Simulation summary

DFT-r2SCAN gives Sr2HgGe (space group Fm-3m) a volumetric mass density of 6.26 g/cm³, a decomposition energy ΔE_d (compound minus competing phases) of 3 meV/atom and a cohesive energy (E_coh) of 2.63 eV per atom.
DFT-r2SCAN predicts that Be5PtTe6 (space group P-4m2) (temperature: 300) has a lattice thermal conductivity along the c axis at 300 K (BTE, r2SCAN) of 7.21 W m-1 K-1.
DFT-r2SCAN predicts that MgCu2 (space group P63/mmc) has a median-to-maximum ratio of the plasma frequencies along the three principal axes of 1, a solar-weighted absorptance of a planar surface of 16 %, a visible light transmission (VLT) at 10 nm film thickness of 37 %, a localised surface plasmon Q factor (−ε_1/ε_2) for 800 nm light of 4.05, a R at 800 nm of 92 % and a polarization contrast in reflectance at 800 nm of 0 points.
DFT-r2SCAN predicts that the (114) surface plane of NiSc6N4 (space group I4/mmm) (without spin polarization) has a WF of 2.7 eV.
r²SCAN+U predicts that spinel MnRh2O4 has a theoretical band gap of 1.3 eV.
DFT-PBEsol predicts that the (021) surface plane of Hf2TiPt3Zn3 (space group Cmcm) has a surface energy of 2.0 J m-2.
DFT-HSE06 predicts that Tl2NiMnO6 (space group P21/c) (carriers: electrons) (remark: without spin-orbit coupling) has a minimum eigenvalue of the electron effective mass tensor at the HSE06 level of 0.29 m₀, a largest principal electron effective mass (HSE06) of 0.31 m₀, an electron density-of-states effective mass (HSE06) of 0.19 m₀, an assured electron density-of-states effective mass (HSE06) of 0.19 m₀, an n-type Fermi surface complexity factor N_v*K* from HSE06 of 0.5 and an assured Fermi surface complexity factor for electrons from HSE06 of 0.5.
r²SCAN, with a core hole gives AuScO2 (space group R-3m) a mean O 1s core-level binding energy from core-hole calculations of 529.67 eV and a site-to-site spread in O 1s binding energy (max − min) of 0.00 eV.
r²SCAN+rVV10 gives SbBr4 (space group Cmmm) a formation energy per atom of -0.5 eV per atom.
DFT-r2SCAN predicts that Li6Os8Ir7 (space group P-3m1) has a mean atomic volume of 14 A^3/atom.
r²SCAN+rVV10 gives Cs3AsTe4 (space group Pnma) a magnetic moment of 0.0 μ_B/atom.
DFT-r2SCAN predicts that the (001) surface plane of LiCaO (space group P42/mmc) (remark: perhaps lowered by a distortion) has a surface energy of 0.4 J m-2.
r²SCAN, from the optical spectrum predicts that Sc6ZrTe9 (space group P-31m) (wavelength: 633, thickness: 10) has a Drude plasma energy ħω_p of 2.98 eV.
DFT-HSE06 gives SnGe2O6 (space group C2/c) a theoretical band gap of 4.2 eV.
r²SCAN, with HSE06's ε∞ gives TiNbVO6 (space group C2/m) a static relative permittivity of 22.
DD-r²SCANH with spin-orbit coupling gives MgWO4 (space group Cmmm) a bandgap difference (lowest direct − fundamental, DD-r2SCANH) of 0.00 eV.
TASK predicts that BaCdSiS4 (space group Ama2) has a theoretical difference between the minimum direct gap and the fundamental gap with the TASK functional of 0.00 eV.
DFT-r2SCAN predicts that the (331) surface of MgAgAs (space group F-43m) has a surface energy of 0.6 J m-2.
DFT-r2SCAN gives ε-VO(PO4) (space group Cc) a mean atomic volume of 12 A^3/atom. Experimentally, VO(PO4) (Pnma) has a volume of 11.87 Å³/atom (diffraction).
DFT-HSE06 predicts that half-Heusler LuPtSb has a theoretical band gap of 0.4 eV.
r²SCAN+rVV10 predicts that the (0001) surface plane of Ca3GeSe4 (space group R-3m) (remark: may be polar) has a surface energy of 1.8 J m-2.
Boltzmann equation in r²SCAN+U+rVV10, with Mg's mass set to 58.7 predicts that MgNiO2 (space group R-3m) (temperature: 300, mass of: Mg, mass: 58.7) (remark: without scattering by spins) has a lattice thermal conductivity along the b axis at 300 K (BTE, r2SCAN+U) with the atomic mass of one element modified of 25.80 W m-1 K-1 and a c-axis lattice thermal conductivity at 300 K from the Boltzmann transport equation in r2SCAN+U with the atomic mass of one element modified of 28.73 W m-1 K-1.
Boltzmann equation in PET-MAD, on a structure that the potential relaxed and DFT didn't predicts that Al2S3 (space group R-3) (temperature: 300) has a coherence fraction κ_C/κ_L at 300 K (MLIP, BTE) of 6.86 %, a Γ_4ph/Γ_total of heat-carrying modes (300 K, BTE, ML potential) of 3.4 %, a phonon mean free path at 50% cumulative lattice thermal conductivity at 300 K (BTE, machine-learning potential) of 21.4 nm, a phonon thermal conductivity along a at 300 K from the BTE with MLIP force constants of 7.36 W m-1 K-1, a lattice thermal conductivity along the b axis at 300 K from the Boltzmann transport equation with a machine-learning potential of 7.36 W m-1 K-1 and a c-axis κ_lat at 300 K from Boltzmann transport with a machine-learned force field of 4.90 W m-1 K-1.
DFT-r2SCAN predicts that Tl4CdZn5Te8 (space group C2) has a bulk modulus B of 31 GPa.
r²SCAN+rVV10 predicts that BNH2 (space group Pmma) has a magnetic moment of 0.0 μ_B/atom.
r²SCAN+rVV10 gives Li3ScTi4Co2Ni3Ge5 (space group P1) a mean atomic volume of 13 A^3/atom.
r²SCAN+rVV10 gives the (0001) surface plane of Na2ThAs2 (space group P-3m1) a surface energy of 0.3 J m-2.
Boltzmann equation in r²SCAN+rVV10 gives CuGa3As2Te2 (space group P-4m2) a Wigner coherence term as a fraction of the total lattice thermal conductivity at 300 K (r2SCAN, Boltzmann transport) of 0.48 %, a lattice thermal conductivity anisotropy ratio κ_max/κ_min at 300 K (BTE, r2SCAN) of 1.58, a minimum principal component of κ_ph(300 K) from the BTE at the r²SCAN level of 9.88 W m-1 K-1, an average frequency-normalised phonon linewidth at 300 K (Boltzmann transport, r2SCAN) of 0.69 % and a BTE-calculated mean phonon thermal conductivity κ_ph at 300 K using the r²SCAN functional of 13.74 W m-1 K-1.
r²SCANh gives Li2Zn4W4SiO16F6 (space group C2/m) a theoretical E_g^dir of 4.54 eV, a theoretical band gap in the presence of spin-orbit coupling of 4.42 eV, a volumetric mass density of 6.49 g/cm³ and a decomposition energy ΔE_d (compound minus competing phases) of 26 meV/atom.
DFT-r2SCAN gives MgCd2ZnSb4 (space group P21) a magnetic moment of 0.0 μ_B/atom.
r²SCAN+rVV10 gives the (230) surface plane of Li3PSe4 (space group Pmn21) a surface energy of 0.3 J m-2.
optB86b-vdW predicts that ScRuNOF6 (space group Cm) has a formation energy per atom of -2.4 eV per atom.